{"formula": "AlH3", "sg": "R-3c", "xc": "HSE", "calculated electronic band gap [eV]": 3.66, "lab value": "optical gap = 3.72 eV (powder, UV-vis diffuse reflectance absorption edge)"}
{"formula": "GeTiO4", "sg": "Pmmm", "xc": "HSE06+D3(BJ)", "calculated electronic band gap [eV]": 3.13}
{"formula": "GeSiO4", "sg": "Cmmm", "xc": "PBE0", "calculated electronic band gap [eV]": 6.01}
{"formula": "zirconium triselenide (ZrSe3)", "sg": "P21/m", "case": "freestanding sheet, 2 layers", "xc": "DFT-LDA", "calculated electronic band gap [eV]": 0.28, "lab value": "bulk ZrSe3 (ZrSe3 type, P21/m): optical gap = 1.25 eV"}
{"formula": "hafnium titanate (HfTiO4)", "sg": "I-4m2", "case": "(100) surface plane, 7.8 Å film", "xc": "r²SCAN", "calculated electronic band gap [eV]": 3.42, "lab value": "HfTiO4 (orthorhombic, Pbcn): optical gap = 3.42 eV (film, annealed, indirect allowed transition, XPS Hf:Ti 0.38:0.62, optical absorption)"}
{"formula": "SnGe", "sg": "Pmma", "case": "(001) surface, 6.3 Å film, hydrogen-capped", "xc": "PBE+D3(BJ)", "calculated electronic band gap [eV]": 0.61}
{"formula": "Li2MgPb", "sg": "P63/mmc", "xc": "DFT-LDA", "calculated electronic band gap [eV]": 0.00}
{"formula": "PdAg3", "sg": "I4/mmm", "case": "(100) surface, 10.3 Å film", "xc": "DFT-LDA", "calculated electronic band gap [eV]": 0.00}
{"formula": "LuScSi2O7", "sg": "C2", "xc": "HSE", "calculated electronic band gap [eV]": 6.75}
{"formula": "MgTa2O6", "sg": "P42/mnm", "xc": "SCAN", "calculated electronic band gap [eV]": 3.30, "lab value": "band gap = 4.28 eV (absorption edge in optical transmission)"}
{"formula": "InGaAlAs3 (010) surface", "sg": "Imm2", "case": "4.1 Å film", "xc": "HSE06@PBE", "calculated electronic band gap [eV]": 2.06}
{"formula": "Ga5As4Sb", "sg": "Cm", "xc": "HSE06@PBE", "calculated electronic band gap [eV]": 0.91}